First-principles data

orthorhombic Sr$_2$HgP$_2$ (space group Ibam, orthorhombic); mBJ; electron effective mass: 0.87 m_e
rhombohedral silver bismuth selenide, +2.4% uniaxial strain along [11-20]; DFT (PBEsol); lattice constant a: 4.140 Å; lattice constant c: 19.04 Å; density: 8.250 g/cm³; mean distance to the nearest neighbour: 2.826 Å; shortest distance from Se to its first shell of neighbours: 2.785 Å; longest distance from Se to its first shell of neighbours: 2.961 Å [measured: unstrained AgBiSe2 (P-3m1): density 7.95 g/cm³ (300 K, X-ray density); unstrained AgBiSe2 (R-3m): a = 4.165, c = 19.793 Å (diffraction)]
trigonal CdHgSSe (space group P3m1, trigonal); DFT (PBEsol); formation energy: -0.4 eV/atom
orthorhombic titanium monosilicide (space group Cmmm, orthorhombic), -1% biaxial strain in the (001) plane; DFT (PBE); density of states within about 0.2 eV of the Fermi level: 0.553 states/eV per atom; energy relative to the unstrained cell: 1.941 meV/atom; mean in-plane stress, positive in tension: -1.954 GPa
triclinic silica (space group P1, triclinic); PBE+D4; calculated band gap: 5.7 eV [measured: SiO2 (quartz, P3121): band gap 9.0 eV (approximate)]
rhombohedral B$_2$PSb (space group R3m, rhombohedral); PBE0@PBE; calculated smallest direct gap: 2.892 eV
orthorhombic FePtNi$_2$ (space group Pmma, orthorhombic), +3% biaxial strain in the (100) plane; LAK; magnetic moment: 1.3 μB/atom
NaBaTiBiO6 (space group F-43m), under 12 GPa; GLLB-SC; electron effective mass: 0.40 m_e
PtIr3 (space group P2/m), on the lattice of PtNi3; DFT (PBE); density of states within about 0.2 eV of the Fermi level: 1.051 states/eV per atom; mean Fermi velocity: 5.467 10⁵ m/s
hexagonal Co$_2$AgCu (space group P$\bar{6}$m2, hexagonal); DFT (PBEsol); lattice constant a: 2.579 Å; lattice constant c: 8.598 Å; density: 9.697 g/cm³; mean distance to the nearest neighbour: 2.521 Å
SrMg2Bi2 (space group P-3m1); DFT (PBE); calculated band gap: 0.6 eV
Sb$_3$GaSe$_4$Te$_2$, ultrathin sheet, +6% biaxial strain in its plane; RPBE+D3 (remark: doubtful); ionization potential: 4.8 eV
tetragonal Fe$_2$Co$_3$Ni$_3$ (space group P$\bar{4}$m2, tetragonal), +1% biaxial strain in the (001) plane; PET-OMat-S (machine-learned potential); energy relative to the unstrained cell: 1.235 meV/atom; mean in-plane stress, positive in tension: 1.779 GPa
beta-tin Si (space group I41/amd); LAK; resistivity times mean free path, ρλ (in the basal plane): 6.782 10⁻¹⁶ Ω m²; resistivity times mean free path, ρλ (along c): 6.376 10⁻¹⁶ Ω m²
ScBN2 (space group P3m1); DFT (PBE) (remark: without LO-TO splitting); highest zone-center phonon: 1103 cm-1
trigonal In$_2$Ga$_5$AlN$_8$ (space group P3m1, trigonal), -0.8% biaxial strain in the (0001) plane; GFN1-xTB (tight binding); volume: 14 Å³/atom